formula  space group  experiment  functional  remark  result
Sr$_2$Mn$_2$O$_5$ (strontium manganese oxide)  Cmcm  Sr2Mn2O5 (Pbam): ordered moment 3.44 μB (for Mn, 20 K, neutron powder diffraction)  r²SCAN+U  -  largest local moment 2.95 μB; magnetization 0.00 T; energy of the lowest non-ferromagnetic order relative to the ferromagnetic state -268 meV per magnetic atom
NaAgMoF6  P-31c  -  r²SCAN+U  the magnetic order is undecided  largest local moment 1.13 μB; magnetization 0.18 T; energy of the lowest non-ferromagnetic order relative to the ferromagnetic state 0.0 meV per magnetic atom
Sr2NiPoO6  Fm-3m  -  DFT-HSE06  -  largest local moment 1.70 μB; magnetization 0.18 T
Cs5 F10 Fe2 N3  C2/m  -  r²SCAN+U  -  largest local moment 4.04 μB; magnetization 0.00 T; energy of the lowest non-ferromagnetic order relative to the ferromagnetic state -15 meV per magnetic atom